Na4CuAgSb2 (#12) by r2SCAN with spin-orbit coupling => VB-edge spin splitting Δv from r2SCAN 0.000 meV, Rashba parameter at the VBM (r2SCAN) 0.00 eV Å, conduction-band-edge spin splitting calculated with r²SCAN 0.000 meV, Rashba coupling strength αR at the bottom of the conduction band in r2SCAN 0.00 eV Å, valley splitting at the valence band maximum (r2SCAN) 0.000 meV
SmIr3B2 (#191) by r²SCAN => ρ_calc 15.28 g/cm^3, energy relative to competing phases 20 meV per atom, DOS at the Fermi level 0.30 per eV per atom
BaTaO2N (#26) by GGA-PBEsol => total magnetic moment per atom 0.00 μ_B/atom
CoAsS (#31) by r²SCAN => atomic volume 14.7 Å3/atom; vs measured: CoAsS (Pca21): volume 14.49 Å³/atom (diffraction)
LiH3As2O7 (C2/m) by r²SCAN => ΔHf -1.37 eV per atom
SrNi2P4 (Fddd) by PBEsol, quasi-harmonic to first order => average αL (PBEsol, 300–1000 K) 11.3 ppm/K, average linear thermal expansion coefficient at room temperature (PBEsol) 10.2 ppm/K, mode-averaged Grüneisen parameter at room temperature calculated with the PBEsol functional 1.50, thermal pressure coefficient αK_T at room temperature (PBEsol) 3.34 MPa/K
YSbO2I2 (#8) by r2SCAN+rVV10 => ρ_calc 5.72 g/cm^3, energy relative to competing phases 48 meV per atom, atomization energy per atom 4.62 eV per atom
ReO2N (#63) by r2SCAN+rVV10 => atomic volume 15.6 Å3/atom
KScO2 (#166) by r2SCAN+rVV10 with independent particles and HSE06's gap => ε∞ (IPA) 3.44, Abbe coefficient 41.8, spread in the absorption edge across light polarizations 0.01 eV, photovoltaic efficiency limit for an absorber thickness of 500 nm 0.0 %, optical absorption coefficient α at 589 nm 0.00 per μm
Pb2UO5 (C2/c) by r²SCAN => ΔHf -2.31 eV per atom
scheelite-type HfGeO4 by r²SCAN => ΔHf -2.83 eV per atom
NaIn3Bi (Cm) by r2SCAN+rVV10 => atomic volume 26.8 Å3/atom
ThZrN2I2 (Pmmn) by r2SCAN+rVV10 => closest approach in energy of the next band to the lowest conduction band in the vicinity of the CBM 1.67 eV, minimum splitting between the top two valence bands near the VBM 0.64 eV, energy separation between the CBM and the opposite-spin conduction band edge 0.00 eV, splitting between the spin-up and spin-down valence band maxima 0.00 eV, average in-plane me* 0.29 m₀
ScGe (#63) by r2SCAN, for the best-conducting or the mean polarisation (remark: above a zero of ε1 at 1.34 eV that is too damped to count) => first plasmon energy Ep (best-conducting or mean polarisation) 16.08 eV
LuRhCl6 (#149) by HSE => calculated minimum direct energy gap 3.46 eV
CaSiN2 (#122) by HSE => calculated band-gap energy 5.42 eV; vs measured: CaSiN2 (orthorhombic, Pbca): optical gap 4.16 eV (approximate value, diffuse reflection spectrum)